First-principles data

GGA-PBEsol gives Ni4Pd3 (space group Immm) a net spin moment of 0.6 μ_B/atom.

rev-vdW-DF2 predicts that V2ClI5 (space group Amm2) has a net spin moment of 0.5 μ_B/atom.

HSE gives YScIn6 (space group P4/mmm) a calculated band gap of 0.0 eV.

PET-OMat-S (machine-learned potential) gives TiNi2Ga (space group P4/mmm) an elastic stiffness c44 of 54.24 GPa, a Poisson's ratio νH in the Hill approximation of 0.386, a longitudinal wave velocity of the polycrystalline aggregate of 5.166 km/s, a S-wave velocity of the polycrystalline material of 2.223 km/s and a θD^el of 317.6 K.

GGA-PBEsol gives Al7N2P2As3 (space group Cm) a formation energy from the elements of -0.6 eV/atom.

HSE gives OsNaCsO4 (space group I-4) (uniaxial strain ε = -1% along [001]) a cell length a of 6.460 angstrom, a unit cell dimension c of 8.035 angstrom, a D_calc of 4.062 g/cm³, an average nearest-neighbor distance ⟨dNN⟩ of 2.063 angstrom, a shortest O–X distance (X in the first shell) of 1.779 angstrom and a distance from oxygen to the furthest atom in its first coordination sphere of 1.779 angstrom.

HLE16 gives C24H56BiI9N4 (space group P-1) (uniaxial strain ε = +3% along [010]) a harmonic mean of the directional hole effective masses of 4.619 m_0.

GGA-PBEsol gives GaNi2S4 (space group Fd-3m) a Poisson's ratio νH in the Hill approximation of 0.360, a longitudinal wave velocity of the polycrystalline aggregate of 5.685 km/s, a S-wave velocity of the polycrystalline material of 2.659 km/s and a θD^el of 353.2 K.

GGA-PBEsol predicts that ZnO (space group Pm-3m) has a calculated band gap of 0.0 eV. In experiments on ZnO (P63mc), the band gap is 3.44 eV.

PET-OMat-S (machine-learned potential) gives V2MgO5 (space group Cmcm) (strained +2.25% in shear between [001] and [100]) an energy relative to the unstrained structure of 1.743 meV/atom and a stress in shear of 1.837 GPa.

PET-OMat-S (machine-learned potential) gives SnNiSm2O6 (space group P4/mmm) (remark: without LO-TO splitting) a highest-frequency Γ mode without LO–TO splitting of 830 cm^-1.

r²SCAN predicts that Al5Ni4 (space group P-1) has a formation energy from the elements of -0.5 eV/atom.

GGA-PBEsol predicts that AgGaKFrCl6 (space group F-43m) has a calculated band gap of 0.7 eV.

SCAN predicts that ZnNiMn2C (space group P4/mmm) (remark: doubtful) has a volume of 12 Å³/atom.

r²SCAN+rVV10 gives V2TiZr3Ge4 (space group Amm2) a density of electronic states g(E) within roughly 0.2 eV on either side of the Fermi level of 0.540 states/eV per atom.

DFT-LDA gives Pd6MnHf (space group P4/mmm) a compression modulus of 210 GPa.

MACE-MPA-0 (machine-learned potential) predicts that Fe3VTa4 (space group I4/mmm) has an arithmetic mean of the Voigt and Reuss shear moduli of 72.76 GPa, a VRH-averaged elastic modulus E of 195.5 GPa, an elastic stiffness c11 of 301.1 GPa, an elastic stiffness c12 of 171.4 GPa, an elastic stiffness c13 of 156.8 GPa and an elastic stiffness c33 of 302.7 GPa.

HSE gives Ni15CoFe4 (space group P4/mmm) (uniaxial [110] strain of -3%, laterally clamped) a density of electronic states g(E) within roughly 0.4 eV on either side of the Fermi level of 0.254 states/eV per atom, an electron spin polarization in an energy window around EF of -25.16 % and a maximum local spin moment of 3.476 Bohr magnetons.

HSE gives VMoTe4 (space group P-3m1) (+2% isotropic strain within the (0001) plane) a maximum local spin moment of 1.481 Bohr magnetons.

r²SCAN predicts that NiRh2Ru7 (space group P3m1) (-3% isotropic strain within the (0001) plane) has a cell length a of 2.615 angstrom, a unit cell dimension c of 21.52 angstrom, a D_calc of 12.67 g/cm³, an average nearest-neighbor distance ⟨dNN⟩ of 2.598 angstrom, a shortest Rh–X distance (X in the first shell) of 2.592 angstrom and a distance from rhodium to the furthest atom in its first coordination sphere of 2.693 angstrom.

PBEsol+DMFT gives In3Cu12Fe (space group P4/mmm) (uniaxial strain ε = +4.5% along [100]) a largest lasting magnetic moment of any d shell in the paramagnetic regime of 2.367 Bohr magnetons and a largest instantaneous d-electron local moment of 2.599 Bohr magnetons.

MACE-MPA-0 (machine-learned potential) gives Ga2Ni4La3 (space group C2/m) (+1.6% biaxial strain in (100), no Poisson relaxation) an energy relative to the unstrained structure of 5.180 meV/atom and a mean biaxial stress (tension positive) of 2.521 GPa.

GGA-PBEsol gives Pt2Si (space group P63/mmc) a formation energy from the elements of -0.5 eV/atom. Experimentally, Pt2Si (I4/mmm) has a formation enthalpy of -190 kJ/mol, or -0.64 eV/atom (298.15 K, calorimetry).

r²SCAN predicts that IrLaAs (space group I41md) (uniaxial strain ε = -1.5% along [100]) (remark: doubtful: the average over energy may be far from the value at the Fermi level itself, and can even change the other way) has a density of electronic states g(E) within roughly 0.2 eV on either side of the Fermi level of 0.525 states/eV per atom.